First-principles data

Q: What does VASP (PBE+U) give for Al13Ga23N36:Mg?
A: The level above the valence edge is 0.4290 eV, the barrier to hole capture is 0.000873 eV, the log10 of the hole capture coefficient is -4.72 cm³/s and the DLTS peak temperature is 174 K.

Q: What does r²SCAN+rVV10 give for the (100) surface plane of cubic ordered Ga0.375Al0.625 (Im-3m, no. 229)?
A: The surface energy is 0.9 J/m2.

Q: What does RPBE give for the (001) surface plane of tetragonal Ca2CdN2 (I4/mmm, no. 139)?
A: The adsorption energy of H by RPBE is -0.24 eV.

Q: What does r²SCAN+rVV10 give for hexagonal KCoS2 (P6_3/mmc, no. 194)?
A: The volume is 18 Å³/atom.

In experiments on Hf2CuSb3 (P-4m2), the volume is 22.03 Å³/atom (diffraction).
Q: What does GGA-PBE give for tetragonal Hf2CuSb3 (P-4m2, no. 115)?
A: The volume is 22 Å³/atom.

Q: What does our DFT code (r²SCAN) give for Cu2O with 10^18 magnesium dopant atoms per cubic centimetre, synthesized at 700 °C with the anion share set to 1?
A: The log10 of the holes per cm³ is 19.39.

Q: What does r²SCAN+U give for a neutral oxygen vacancy in monoclinic NaNi3O6 (C2/m, no. 12) (under oxygen-rich conditions)?
A: The defect formation energy is 1.3 eV.

Q: What does VASP (PBEsol, Makov-Payne) give for 3-fold coordinated vacancy in 3-nm-thick HfO2 on 3.5-nm-thick SiO2?
A: The binding energy is 0.000 eV, the memory window is 4.24 V, the log10 of the retention time in s is 6.93 and the log10 of the erase time in s is -1.01.